{"compound": "rock-salt TaN", "system": "spin-unpolarized", "method": "r2SCAN+rVV10", "volume [Å³ per atom]": 11, "experiment": "TaN (P6/mmm): volume 11.31 Å³/atom (diffraction)"}
{"compound": "monoclinic Zr6Si2O15", "space_group": "Cm", "method": "r²SCAN", "density [g/cm³]": 5.45, "energy above competing phases [meV/atom]": 118, "cohesive energy [eV/atom]": 7.16}
{"compound": "hexagonal SnNbS2", "space_group": "P6_3/mmc", "method": "r2SCAN+rVV10", "shear modulus [GPa]": 32, "Young's modulus [GPa]": 84}
{"compound": "SmLuO3", "space_group": "Pnma", "method": "HSE", "remark": "4f levels left out", "theoretical band gap [eV]": 6.1}
{"compound": "scheelite SrWO4", "method": "r²SCAN", "surface energy of the lowest termination of (001) [J/m²]": 0.544}
{"compound": "hexagonal LaAuIn", "space_group": "P-62m", "system": "(0001)-oriented surface", "method": "r²SCAN", "adsorption energy of whole CH4 in r2SCAN [eV]": -0.16}
{"compound": "trigonal LiNb2Te4", "space_group": "P3m1", "method": "optB86b-vdW", "volume [Å³ per atom]": 26}
{"compound": "orthorhombic Fe2Co3Ge", "space_group": "Immm", "method": "r²SCAN", "formation energy [eV per atom]": -0.2}
{"compound": "monoclinic Ca2TaN3", "space_group": "C2/c", "system": "(010)-oriented surface", "method": "r²SCAN", "ionization energy [eV]": 2.9}
{"compound": "monoclinic Ag2HgGeSe2S2", "space_group": "C2", "method": "r²SCAN", "magnetic moment [μB per atom]": 0.0}
{"compound": "Ag2GeO3", "space_group": "P212121", "system": "interstitial Fe", "method": "the study of a defect (r2SCAN, against HSE06's band edges)", "defect's formation energy in mid-gap, under the growth that favours it [eV]": 3.11, "interstitial's formation energy in mid-gap, from its element [eV]": -0.54}
{"compound": "Ce2CuGe3", "space_group": "P-6m2", "method": "r2SCAN+rVV10", "largest atomic moment [μB]": 0.91, "magnetisation [T]": 0.00, "size of the spin polarisation at Fermi level [%]": 0.00, "lead of parallel spins over the best other order [meV per magnetic atom]": -6}
{"compound": "cubic Ba6HfO8", "space_group": "Fm-3m", "method": "r²SCAN", "electronic permittivity by r2SCAN": 3.65}
{"compound": "scheelite-type ScVO4", "system": "antisite scandium on the vanadium sublattice", "method": "the study of a defect (r2SCAN, against HSE06's band edges)", "defect's formation energy in mid-gap, under the growth that favours it [eV]": 2.38}
{"compound": "monoclinic Li4Ni3Fe3Sn2O16", "space_group": "Cm", "method": "r2SCAN+U", "shear modulus [GPa]": 71, "Young's modulus [GPa]": 184}
{"compound": "cubic Bi3ScO6", "space_group": "Ia-3", "method": "HSE", "theoretical least direct gap [eV]": 3.29, "theoretical band gap with spin-orbit coupling [eV]": 2.95}
{"compound": "orthorhombic La3AlSe6", "space_group": "Cmc2_1", "method": "HSE", "theoretical band gap [eV]": 2.6}
{"compound": "monoclinic Cu6Zn3Sn3Se4S8", "space_group": "Cm", "system": "arsenic interstitial", "method": "the study of a defect (r2SCAN, against HSE06's band edges)", "defect's formation energy in mid-gap, under the growth that favours it [eV]": 2.95, "interstitial's formation energy in mid-gap, from its element [eV]": 2.95}
{"compound": "trigonal Ca2Au6Sb", "space_group": "P-3m1", "system": "(11-20)-oriented surface", "method": "r²SCAN", "work function [eV]": 4.3}
{"compound": "monoclinic Cu2O(SO4)", "space_group": "C2/m", "method": "r²SCAN", "formation energy [eV per atom]": -1.1, "experiment": "formation enthalpy -223.8 kcal/mol (single crystal, 298 K)"}
{"compound": "orthorhombic Mg3MoN4", "space_group": "Pmn2_1", "method": "r2SCAN+rVV10", "shear modulus [GPa]": 59, "Young's modulus [GPa]": 153}
{"compound": "hexagonal V64ZnSi31C32", "space_group": "P-6m2", "method": "r²SCAN", "volume [Å³ per atom]": 11}
{"compound": "Sr7CdSn8F48", "space_group": "Fm-3m", "method": "r2SCAN0", "formation energy [eV per atom]": -3.3}
{"compound": "tetragonal ordered Cd0.5Zn0.5SiAs2", "space_group": "I-4", "method": "r²SCAN", "density [g/cm³]": 4.89, "energy above competing phases [meV/atom]": 11, "cohesive energy [eV/atom]": 3.14}
{"compound": "hexagonal TiCoGa", "space_group": "P-62m", "system": "(11-21)-oriented surface", "method": "r²SCAN", "remark": "on the CoGa side of (11−21), O next to Ti, H to Co and Ti", "barrier to splitting adsorbed H2O in r2SCAN [eV]": 0.54, "energy of H2O's fragments side by side in r2SCAN [eV]": -1.93, "transition-state energy for splitting H2O in r2SCAN [eV]": -0.477}
{"compound": "orthorhombic LaNiIn4", "space_group": "Cmcm", "system": "(112)-oriented surface", "method": "r²SCAN", "adsorption energy of whole H2S in r2SCAN [eV]": -0.94}
{"compound": "triclinic SrCaYBiO6", "space_group": "P-1", "method": "HSEsol", "theoretical least direct gap [eV]": 4.35, "theoretical band gap with spin-orbit coupling [eV]": 4.16, "density [g/cm³]": 6.24, "energy above competing phases [meV/atom]": 3}
{"compound": "orthorhombic W2Mo3Si3", "space_group": "Ibam", "system": "(110)-oriented surface", "method": "r²SCAN", "surface energy [J/m²]": 2.4}
{"compound": "Sc3PN", "space_group": "Pnma", "system": "(111) surface", "method": "r²SCAN", "surface energy [J/m²]": 1.5}
{"compound": "monoclinic GePN3", "space_group": "P2_1", "method": "r²SCAN", "shear modulus [GPa]": 95, "Young's modulus [GPa]": 225}
{"compound": "HoZn2", "space_group": "Imma", "method": "r²SCAN", "remark": "4f moments left out", "magnetic moment [μB per atom]": 0.0}
{"compound": "cubic LiHf2Re", "space_group": "Fm-3m", "method": "r²SCAN", "formation energy [eV per atom]": -0.2}